Simulation summary

compound  symmetry  case  measured  method  theoretical smallest direct gap [eV]
WS2  P63/mmc, No. 194  +1% (0001) biaxial strain  unstrained WS2 (P63/mmc): smallest direct gap 1.97 eV (spectroscopic ellipsometry)  LDA  1.674
Al4Te2SeS  P3m1  at 4 GPa  -  PBE+D3(BJ)  1.235
ordered Sn0.1Si0.4Ge0.5  Cm, No. 8  +2.4% strain along the [001] axis, no transverse cell relaxation  -  HSE06  1.187
ordered Ba0.5Ca0.5Se  R-3m, No. 166  under 6 GPa pressure  -  PBE  2.174
SnMoS4  P-6m2  +4.5% uniaxial strain along [0001]  -  r2SCAN+rVV10  1.222
MgS  P63mc, No. 186  +1% (0001) biaxial strain  -  PBE+D3(BJ)  3.429
LuTaO4  Pmn21, No. 31  -  -  PBE0@PBE  7.196
ordered PbS0.5Se0.5  R-3m, No. 166  uniaxial [1-100] strain of -0.5%  unstrained PbS0.5Se0.5 (alloy, Fm-3m): band gap 0.33 eV (300 K)  HSE06  0.947